Calculated properties

| Compound | Symmetry | Functional | Volume [Å³ per atom] | lab value |
|---|---|---|---|---|
| Fe3Ni3B2 | P21 | r²SCAN+rVV10 | 9.5 | - |
| triclinic Lu8Ge3VO20 | #1 | r2SCAN meta-GGA | 13.4 | - |
| cubic Ge32AsSe31 | #221 | r2SCAN meta-GGA | 22.0 | - |
| cubic Pb2MgTeO6 | - | HSE06+D3 | 12.3 | volume = 12.79 Å³/atom (diffraction) |
| Nd2Tc2O7 | Fd-3m | r2SCAN meta-GGA | 13.0 | - |
| tetragonal Ba7HoCu16O16 | #121 | r²SCANh | 16.0 | - |
| trigonal Ca2Mg(CO3)3 | #165 | r²SCAN+rVV10 | 11.0 | - |
| tetragonal Al2GeSe | #122 | r2SCAN meta-GGA | 23.6 | - |
| La5Cu4As4O4Cl2 | I4/mmm | r2SCAN meta-GGA | 18.6 | - |
| rhombohedral Y4Ag3Ga | #166 | r2SCAN meta-GGA | 23.6 | - |
| cubic Sm2Hf2O7 | #227 | r2SCAN meta-GGA | 13.5 | - |
| cubic Tb32GaPo31 | #221 | r²SCAN+rVV10 | 31.3 | - |
| monoclinic Cu2HgSiTe2S2 | #5 | r2SCAN meta-GGA | 23.3 | - |
| hexagonal Zr5Sn3P | #193 | r2SCAN meta-GGA | 21.2 | - |
| tetragonal TbTi2Ga4 | #139 | r2SCAN meta-GGA | 17.7 | - |
| BaThO3 | Pm-3m | r2SCAN meta-GGA | 19.1 | volume = 17.98 Å³/atom (diffraction) |